DFT results

## TiOCl [Pmmn]
MS2 results
cell volume per atom: 18.1 Å^3/atom
observed: volume = 17.14 Å³/atom (diffraction)

## Ba4Ag3Ge20 [Pm-3n]
MS2 results
ΔEf: -0.28 eV atom⁻¹

## 1T-ZrSe2 [P-3m1]
r²SCAN-L results
remark: without LO-TO splitting
highest Γ-point phonon frequency: 247 cm^-1

## rocksalt barium monosulfide [Fm-3m]
PET-MAD (a learned potential that was trained on r²SCAN), at its own relaxed structure and not DFT's results
cell volume per atom: 33.1 Å^3/atom
observed: volume = 32.58 Å³/atom (diffraction)

## ZrPt [Cmcm]
optB86b-vdW results
length of lattice vector a: 3.423 angstrom
b-axis lattice constant: 10.356 angstrom
c: 4.289 angstrom

## chalcopyrite cadmium germanium diphosphide [I-42d]
B3LYP results
remark: of the electrons alone, at long wavelengths
optical refractive index: 3.22
double refraction: 0.0302
observed: refractive index = 3.15 (chalcopyrite, at 10600 nm), size of the birefringence = 0.0551 (at 850 nm, optically positive, prism)

## TbInO3 [P63cm]
HSEsol results
remark: 4f levels left out
calculated bandgap: 3.56 eV

## Bi2ZnB2O7 (bismuth zinc oxyborate) [Pba2]
r²SCANh results
modulus of elasticity in shear (isotropic): 50.7 GPa
orientation-averaged Young's modulus: 131 GPa
Poisson's ratio (polycrystalline average): 0.291
elastic stiffness constant C11: 176 GPa
elastic stiffness constant C12: 65.2 GPa
elastic stiffness constant C13: 73.4 GPa

## BaEr2CuO5 (Er-211) [Pnma]
B3LYP results
remark: 4f levels left out
calculated bandgap: 3.65 eV

## TaNi3 [P21/m]
revPBE results
spin magnetic moment of Ni: 0.00 μB

## sursassite Mn2Al3Si3O11(OH)3
SCAN results
cell volume per atom: 9.0 Å^3/atom
observed: volume = 9.33 Å³/atom (diffraction)

## NiNb2O6 (nickel(II) niobate) [Pbcn]
PBE0 results
calculated smallest valence-to-conduction band separation at the same k-point: 5.34 eV
observed: band gap = 2.2 eV (columbite-type orthorhombic)